According to r²SCANh, a (010)-oriented surface of tantalum vanadium oxide TaVO5 (P2_1/m) (5.6 Å slab) has an ionization energy of 7.78 eV. At the PBEsol level, ordered PbS0.75Se0.25(11-20) surface (R-3m) (8.4 Å slab) shows a surface energy per unit area of 0.36 J m-2. According to LDA, a (100)-oriented surface of titanium palladium aluminum arsenide TiPdAlAs (Pmn2_1) (9.0 Å slab) has a vacuum work function of 4.40 eV. At the HSE03 level, Sb2SeTe2 (R3m) (remark: doubtful: the gap is so narrow that the bands may be crossed or inverted) shows a theoretical bandgap energy of 0.13 eV. Measurements on Sb2SeTe2 (R-3m) find a band gap of 0.34 eV (296 K, optical transmission). According to PET-OMat-S+D3(BJ) (machine-learned potential), an isolated sheet of platinum disulfide (P-3m1) (3 layers thick) has a cleavage energy of 0.64 J m-2. According to rSCAN, a (010)-oriented surface of titanium tantalum silicide TiTaSi4 (P2_1/m) (5.4 Å slab) has a vacuum work function of 4.69 eV. According to HSE06@PBE, a neutral Se vacancy (site 6 of 7) in W4SSe7 (P3m1) (36-atom cell) has a theoretical occupied-unoccupied gap of 0.772 eV. According to PET-OMat-S (machine-learned potential), Co_Ge^0 in yttrium cobalt germanide YCo2Ge2 (I4/mmm) (pure-element reservoirs, 25-atom supercell) has an energy of formation of 1.65 eV. At the PBE level, Tl3AsSeS2 (Cm) (remark: doubtful: the cell and its end members may not have kept one structure) shows an alloy formation enthalpy from the R3m parent compounds Tl3AsS3 and Tl3AsSe3 of 0.454 meV per atom. At the PBE level, layered lithium niobite(11-20) surface (7.3 Å slab) shows an electron affinity of 2.69 eV. At the LDA level, a sheet of 1T-PtSe2 (P-3m1) (1 layer) shows a cleavage energy of 0.39 J m-2. According to PBEsol, the (100) surface of ZrLi (P4/nmm) (6.0 Å film) has a theoretical bandgap energy of 0.00 eV. According to PBEsol, GeSi2N4(010) surface (P2_1/m) (5.9 Å slab) has an electron affinity of 4.55 eV. According to PBE, Si3CGe2(100) surface (Imm2) (5.5 Å slab) has a surface energy per unit area of 1.06 J m-2. According to PBE, Cd substituting for Al in delafossite CuAlO2 (R-3m) (1 in 7) has a theoretical largest E_g near the Fermi energy of 1.728 eV and a theoretical occupied-unoccupied gap of 0.000 eV. According to PET-OMAD-S (machine-learned potential), AlGa2PAs2 (P3m1) has an atomic volume of 21.9 Å^3/atom.